crystal, space group, case, functional, remark, result, lab value
CO2, "C2/c, monoclinic", -, HSE06@PBE, -, calculated band gap 9.26 eV, -
Cu2Ni6PdSn3, "P-3m1, trigonal", at 6 GPa, PBEsol, -, volume 12.7 Å³/atom, -
O8Ti3Zr, "P-4m2, tetragonal", -2.4% biaxial strain in the (110) plane, revPBE, -, calculated smallest direct gap 2.205 eV, -
MoTe4W, "P21/m, monoclinic", "+2.4% biaxial strain in the (001) plane, other dimensions held", optB88-vdW, -, calculated band gap 0.00 eV, -
SnGeSe4, P21/c, -, PBEsol, -, shortest distance from Ge to its first shell of neighbours 2.766 Å; longest distance from Ge to its first shell of neighbours 2.795 Å, -
AlAs2B, "P-6m2, hexagonal", -, PBE+D3(BJ), -, density 3.099 g/cm³; mean distance to the nearest neighbour 2.186 Å; lattice constant a 3.787 Å; lattice constant c 8.095 Å; mean distance from the As site to its 3 nearest neighbours 2.186 Å, -
cubic NNb, -, -, PBE, -, volume 10.8 Å³/atom, volume 10.57 Å³/atom (diffraction)
Al2LaLuO6, "P-3m1, trigonal", at 6 GPa, r2SCAN, -, mean electron mass 0.41 m_e, -
hcp Pd, P63/mmc, -, PBE, -, elastic Debye temperature 245.9 K, Pd (phase not stated): Debye temperature 274 K (mostly from low-temperature calorimetry)
GeSiO4, Cmmm, +0.75% uniaxial strain along [100], rigid-ion Morse (force field), -, volume 8.9 Å³/atom, -
wurtzite-derived N2SiZn, -, -, PBEsol, -, calculated band gap 3.40 eV, -
GaInSe2, "I222, orthorhombic", +2% biaxial strain in the (001) plane, LDA, doubtful: the gap is so narrow that the bands may be crossed or inverted, calculated band gap 0.13 eV, -